DFT results

We ran HSE06 on SrGeO<sub>4</sub>H<sub>2</sub> [I-42d, #122] and found that its calculated band gap is 6.17 eV.
When K<sub>3</sub>Ag<sub>3</sub>As<sub>2</sub> [R-3m, #166] is calculated with an optimally tuned hybrid with spin-orbit coupling, the calculated band gap is 1.77 eV.
We ran r²SCAN on RbPrTe4 [P4/nbm] (remark: 4f levels left out) and found that its calculated band gap is 0.51 eV.
We ran r²SCANh on Bi<sub>2</sub>TeO<sub>6</sub> [Cmce, #64] and found that its calculated band gap is 2.91 eV.
We ran G0W0 with spin-orbit coupling on CsLaZnTe3 [Cmcm] and found that its calculated band gap is 2.51 eV. Experiment gives it a band gap of 2.12 eV (orthorhombic, approximate).
We ran an optimally tuned hybrid with spin-orbit coupling on Sr<sub>3</sub>(BO<sub>3</sub>)<sub>2</sub> [R-3c, #167] and found that its calculated band gap is 7.85 eV.
We ran r²SCAN+rVV10 on PdSeS [P2<sub>1</sub>2<sub>1</sub>2<sub>1</sub>, #19] and found that its calculated band gap is 0.13 eV. When PdSeS (PdS2 type) is measured, the band gap is 0.65 eV.
When Zn<sub>2</sub>SiO<sub>5</sub> [Imm2, #44] is calculated with DD-r²SCANH with spin-orbit coupling, the calculated band gap is 6.66 eV.
We ran HSE06 on CdZn<sub>2</sub>Te<sub>3</sub> [Cc, #9] and found that its calculated band gap is 2.01 eV.
When BaNdGaO<sub>4</sub> [P2<sub>1</sub>2<sub>1</sub>2<sub>1</sub>, #19] is calculated with DD-r²SCANH (remark: 4f levels left out), the calculated band gap is 6.55 eV.
We ran HSE06 on Te<sub>5</sub>O<sub>4</sub>F<sub>22</sub> [I4<sub>1</sub>/a, #88] and found that its calculated band gap is 5.38 eV.
We ran r²SCAN on smithite (AgAsS<sub>2</sub>) [C2/c, #15] and found that its calculated band gap is 1.82 eV. Experiment gives it a band gap of 1.95 eV (powder, diffuse reflectance absorption edge).
When Pb<sub>2</sub>Tm<sub>6</sub>MnS<sub>14</sub> [P3, #143] is calculated with r²SCAN (remark: 4f levels left out), the calculated band gap is 0.40 eV.
We ran HSE06 on Sr3(SH)4S [C2] and found that its calculated band gap is 4.57 eV.
We ran HSE06 on ZnAl<sub>10</sub>O<sub>16</sub> [R3m, #160] and found that its calculated band gap is 6.41 eV.
When ordered AlSb<sub>0.5</sub>P<sub>0.5</sub> [I-42d, #122] is calculated with HSE06+D3, the calculated band gap is 1.74 eV.